DFT results

formula	space group	system	functional	remark	result	lab value
orthorhombic ZnHg2Te3	Imm2	-	r2SCAN	doubtful: the gap is so narrow that the bands may be crossed or inverted	calculated smallest valence-to-conduction band gap at the same k-point 0.116 eV	-
(100) monoclinic Al3YN4 surface	C2/m	19.8 Å thick film	HSE06@PBE	-	conduction band minimum below the vacuum level 2.20 eV	-
tetragonal ThOSe	P4/nmm	-	PBEsol	doubtful	mean clamped-ion dielectric constant 8.656; static refractive index n(0) averaged over directions 2.942	-
orthorhombic SnCdZnO4	Pmc21	-	r2SCAN	-	volume 11.9 A^3/atom	-
(0001) hcp Ag surface	P63/mmc	16.4 Å thick film	PBEsol	doubtful: the k-mesh, or the interpolation on it, may be too coarse	E_vac − EF 4.66 eV	Ag (Fm-3m): work function 4.7 eV (mean of literature values)
(110) fluorite-type TiH2 surface	-	10.8 Å thick film	BLYP	-	density of states N(E) averaged over approximately EF ± 0.2 eV 0.553 states/eV per atom	-
PdTeSe	P3m1	S substituting for Se, 1 in 9	optB88-vdW	-	density of states N(E) averaged over approximately EF ± 0.4 eV 0.461 states/eV per atom	-
monoclinic Ge3Si3N8	Cc	neutral nitrogen vacancy (V(N)) (site 8 of 8), 28 atoms/cell	WC	doubtful	M_tot per cell 0.500 Bohr magnetons; maximum spin magnetic moment on a single atom 0.138 Bohr magnetons	-
tetragonal Zr2SiGeO8	I-4	neutral oxygen self-interstitial (O(i)), 24 atoms/cell	LDA	-	calculated width of the largest electronic gap close to EF 3.743 eV; calculated HOMO-LUMO gap 3.743 eV	-
hexagonal Bi2ZnCdK2	P-6m2	-	PBEsol	-	length of lattice vector a 4.807 Å; cell parameter along the c axis 10.42 Å; mass density 5.366 g/cm3; mean NN distance 3.107 Å; shortest interatomic distance 2.776 Å	-
tetragonal Rh2LaB2C	I4/mmm	substitutional lutetium impurity at the lanthanum site (Lu(La)), site fraction 1/5	PBEsol	-	length of lattice vector a 3.822 Å; cell parameter along the c axis 10.27 Å; ⟨dNN⟩ (dopant site, 4-fold coordination) 2.587 Å; atomic volume change ΔΩ/Ω0 -1.425 %	-
Ga4As3P	P-43m	neutral As-on-P antisite, 32-atom cell	HSE06@PBE	-	calculated width of the largest electronic gap close to EF 1.191 eV; calculated HOMO-LUMO gap 1.191 eV	Ga4As3P (alloy, F-43m): band gap 1.72 eV (film, photoluminescence)
monoclinic TaAs2	C2/m	neutral arsenic vacancy (V(As)) (6-fold site), biaxially strained by -0.8% in the (010) plane, supercell of 36 atoms, arsenic-rich	PBEsol	-	formation energy 2.83 eV	-
ferroelectric LiNbO3	R3c	(11-20) surface, 10.4 Å film	HSE06@PBE	-	conduction band minimum below the vacuum level 2.82 eV	LiNbO3 (R3c): electron affinity 1.5 eV
wurtzite AlN	P63mc	-	HSE03	-	calculated smallest valence-to-conduction band gap at the same k-point 5.161 eV	band gap 6.1 eV (direct)
AuS	-	film with its surfaces parallel to the (10-10) planes, roughly 10 Å in thickness, outermost S sites occupied by Te	r2SCAN	-	calculated energy gap 0.00 eV	-
BiSbTe3	P21/m	sheet, 2 layers	PBEsol+D3(BJ)	-	conduction band minimum below the vacuum level 4.22 eV	-
hexagonal NbSe2	P63/mmc	isolated sheet, 3-layer slab	LDA	-	density of states N(E) averaged over approximately EF ± 0.2 eV 0.854 states/eV per atom	-
orthorhombic Pt2GeSi	Pmn21	-	PBEsol	doubtful: it includes the strain energy of another functional's geometry	E_form -0.57 eV atom⁻¹	-
β-K2CO3	C2/c	neutral copper interstitial defect (Cu(i)), supercell size: 36 atoms, reference: pure elements	r2SCAN	-	formation energy 4.15 eV	-
tetragonal BiInCa4	P4mm	-	PET-OMat-S (machine-learned potential)	-	volume 34.3 A^3/atom	-
tetragonal TiHfO4	I-4m2	substitutional indium impurity at the hafnium site (In(Hf)), site fraction 1/5	PBEsol	-	length of lattice vector a 3.882 Å; cell parameter along the c axis 10.11 Å; ⟨dNN⟩ (dopant site, 6-fold coordination) 2.148 Å; atomic volume change ΔΩ/Ω0 1.004 %	-
tetragonal Zn2Mg3O5	I4/mmm	substitutional bismuth impurity at the magnesium site (Bi(Mg)) (site 1 of 2), site fraction 1/15	r2SCAN	-	ΔE_sub 8.12 eV	-
tetragonal Pb3SnO4	I4mm	isolated sheet, thickness 1 layer	rev-vdW-DF2	doubtful	conduction band minimum below the vacuum level 2.22 eV	-
monoclinic ZrHfSe2Te2	Pm	-	PBE+D3(BJ)	-	E_form -1.09 eV atom⁻¹	-
(100) monoclinic Sc4O3Se2S surface	C2	13.2 Å thick film	r2SCAN+D3(BJ)	doubtful: the cells may differ in a second way, such as a distortion that only some of them made, so their differences needn't come from the stated change	conduction band minimum below the vacuum level 3.84 eV	-
hexagonal MoSSe	P63mc	-	PBE+D3(BJ)	-	length of lattice vector a 3.212 Å; cell parameter along the c axis 12.37 Å; mass density 6.221 g/cm3; mean NN distance 2.444 Å; mean interlayer d-spacing 6.185 Å	-
TaC	-	film with its surfaces parallel to the (110) planes, roughly 10 Å in thickness, outermost Ta sites occupied by V	PBE	-	density of states N(E) averaged over approximately EF ± 0.2 eV 0.444 states/eV per atom	-
(11-20) trigonal Ge7C surface	P3m1	3.8 Å thick film	PBEsol	-	conduction band minimum below the vacuum level 4.37 eV	-
(100) orthorhombic Ge2Si surface	Imma	H-capped slab of thickness 7.9 Å	revPBE	-	calculated smallest valence-to-conduction band gap at the same k-point 1.252 eV	-
(10-10) trigonal Sc2YN3 surface	P-3m1	8.5 Å thick film	LDA	doubtful: it includes the strain energy of another functional's geometry	E_surf 3.29 J/m2	-
rhombohedral CuCoSi4	R-3m	-	LDA	-	density of states N(E) averaged over approximately EF ± 0.4 eV 0.300 states/eV per atom	-